NbZrN2 (No. 123), -0.5% biaxial strain in the (001) plane; MACE-MPA-0 (machine-learned potential); volume: 11.6 Å³ per atom
VNb3C3Si (No. 156), -1% uniaxial strain along [1-100]; r2SCAN; mean transverse strain: 0.331 %
VNa2NO6 (No. 155); PET-MAD-S 1.6 (machine-learned potential); lowest optical phonon at the zone centre (negative if imaginary): -228.0 cm⁻¹
PtNi (No. 123), on the lattice of NiFe; PBEsol; elastic constant C13: 452.2 GPa; elastic constant C33: 661.2 GPa; elastic constant C44: 211.2 GPa; largest spin moment on one atom: 0.000 μB; Poisson's ratio (Hill average): 0.358; longitudinal speed of sound in a polycrystal: 6.466 km/s [observed: unstrained Ni0.5Pt0.5 (alloy, Fm-3m): ordered moment = 0.28 μB (for Ni, magnetic diffuse neutron scattering)]